DFT results

Within r²SCAN, In4SiO8 [#12] is found to have a calculated E_g (direct) of 1.942 eV.
Cu2Te2S [#12] ((001)-plane biaxial strain: +3%, cell clamped out of plane) was studied in HSE06, where its calculated VBM–CBM gap equals 0.00 eV.
CsC2O2 [#12] (under uniaxial strain of -1.2% in the [010] direction) was studied in MS1, where its elastic strain energy equals 0.321 meV/atom and its axial stress under uniaxial loading (tensile positive) equals -0.304 GPa.
Within PBEsol, Sr2CoZnO2Se2 [#156] (under uniaxial strain of -1% in the [11-20] direction) (remark: not the ground state; doubtful: the k-mesh, or the interpolation on it, may be too coarse) is found to have a highest spin moment of any atom of 2.108 Bohr magnetons.
Within MVS, Ge3Si2C [#119] is found to have a calculated VBM–CBM gap of 0.00 eV.
Ir2Au5 [#12] was studied in r²SCAN, where its average nearest-neighbor distance at the 12-coordinate Au site equals 2.876 angstrom.
CuC2P3 [#63] was studied in TASK, where its calculated VBM–CBM gap equals 0.00 eV.
Within PBEsol+DMFT, TiRh7 [#225] is found to have a largest persistent d-electron local moment in the paramagnet of 0.112 Bohr magnetons, a max. instantaneous d moment of 1.549 Bohr magnetons and a m*/m_band of 1.201.
Within PET-OMat-S (machine-learned potential), Cu3Au-type MnNi3 (under uniaxial strain of -1% in the [110] direction) is found to have a min. optical phonon freq. at Γ (imag. as negative) of 210.8 cm^-1.
Cs3K2AuSb2 [#166] ((0001) biaxial strain, ε = +2.4%) was studied in WC, where its calculated E_g (direct) equals 1.174 eV.
Within MACE-MPA-0 (machine-learned potential), YRu2AsSi [#107] is found to have a ΔH_f of -0.83 eV atom⁻¹.
VSb2 [#140] ((110)-plane biaxial strain: -3%, cell clamped out of plane) was studied in LDA, where its average DOS within approximately ±0.2 eV of the Fermi level equals 0.749 states/eV per atom, its elastic strain energy equals 34.21 meV/atom and its ⟨σ_∥⟩ (tension positive) equals -10.37 GPa.
Within PET-MAD-S 1.6 (machine-learned potential), Nb6MoW5 [Imm2] is found to have a ΔH_f of -0.05 eV atom⁻¹.
MgAg2Al2 [#12] was studied in SCAN+rVV10, where its atomic volume equals 17.0 Å3/atom.
Within PET-MAD-S 1.6 (machine-learned potential), SrCaAg2P2 [#164] is found to have an elastic tensor component C44 of 32.34 GPa, a Poisson's ratio (Voigt–Reuss–Hill average) of 0.247, a polycrystalline P-wave velocity of 4.653 km/s, a shear sound speed (polycrystalline) of 2.697 km/s and a Debye temperature from elastic wave velocities of 317.8 K.
ordered In0.5Ga0.5O [#166] was studied in HSE12s, where its atomic volume equals 12.4 Å3/atom.
Within r²SCAN, Hf2AlSi2 [#71] ((010) biaxial strain, ε = +0.8%) is found to have an atomic volume of 16.7 Å3/atom.
Within r²SCAN, Ru2Pd4NiPtGe4 [#121] is found to have a density of 10.71 g cm⁻³, a ⟨d_NN⟩ of 2.408 angstrom, a lattice parameter along the a axis of 5.383 angstrom, a lattice parameter c of 12.54 angstrom, an average bond length from Ni to its 8 closest atoms of 2.534 angstrom and an average bond length from Pt to its 8 closest atoms of 2.595 angstrom.
SiP [#164] ((0001) biaxial strain, ε = +0.5%) was studied in r2SCAN+D4, where its calculated VBM–CBM gap equals 0.72 eV. Experimentally, unstrained SiP (Cmc21) has a band gap of 1.71 eV.
TiPdGe [#189] was studied in HISS, where its calculated VBM–CBM gap equals 0.00 eV.
Within HISS, Zn2STe [P3m1] (+1.2% biaxial strain in the (11-20) plane) is found to have a calculated VBM–CBM gap of 1.42 eV. As measured, unstrained ZnS0.5Te0.5 (alloy) has a band gap of 2.36 eV.
Within MACE-MPA-0 (machine-learned potential), LiNbO3-type MgTiO3 is found to have an elastic tensor component C44 of 63.48 GPa, a Poisson's ratio (Voigt–Reuss–Hill average) of 0.290, a polycrystalline P-wave velocity of 8.248 km/s, a shear sound speed (polycrystalline) of 4.487 km/s and a Debye temperature from elastic wave velocities of 678.5 K. Experimentally, MgTiO3 (R-3) has a Debye temperature of 687 K (from elastic constants, from the density and sound velocities measured by Liebermann). Experimentally, MgTiO3 (ilmenite structure, R-3) has a longitudinal speed of sound of 8.38 km/s (polycrystal) and a transverse speed of sound of 4.49 km/s (polycrystal).
Within HSE06, Ti3Rh [#221] (remark: doubtful) is found to have a min. optical phonon freq. at Γ (imag. as negative) of -28.90 cm^-1.
Within vdW-DF3-opt1, GeO2 [C2/m] is found to have a calculated E_g (direct) of 2.302 eV. Measurements on GeO2 (rutile, P42/mnm) find a band gap of 4.68 eV.
Te4Bi3AsSe2 [#8] was studied in r2SCAN+D3(BJ), where its average distance from the Bi site to its first coordination shell equals 3.044 angstrom.
InAlAsBi [#59] was studied in HSEsol (remark: doubtful: the cells may differ in a second way, such as a distortion that only some of them made, so their differences needn't come from the stated change), where its average DOS within approximately ±0.2 eV of the Fermi level equals 0.272 states/eV per atom.
Bi2Se2IBr [#6] (+2.4% axial strain along [001] at fixed cross-section) was studied in MACE-MPA-0+D3(BJ) (machine-learned potential), where its min. optical phonon freq. at Γ (imag. as negative) equals 36.96 cm^-1.
Within TM, AuAsSe [#8] (keeping the AuAsTe lattice) is found to have a calculated VBM–CBM gap of 0.00 eV.
Within evGW0@r2SCAN, Al5PAsSb3 [#44] is found to have a calculated E_g (direct) of 1.746 eV.
Within PET-OMAD-S (machine-learned potential), Ga2AsBi [#122] is found to have a ΔH_f of -0.10 eV atom⁻¹.
RbNaMgZnAs2 [#25] was studied in PBE0-1/3 (remark: doubtful: it includes the strain energy of another functional's geometry), where its E_mix (ref. RbNaMg2As2 and RbNaZn2As2, both P4mm) equals -7.414 meV/atom.
Within r²SCAN, Mg2HgZnTe4 [#25] is found to have an atomic volume of 32.8 Å3/atom.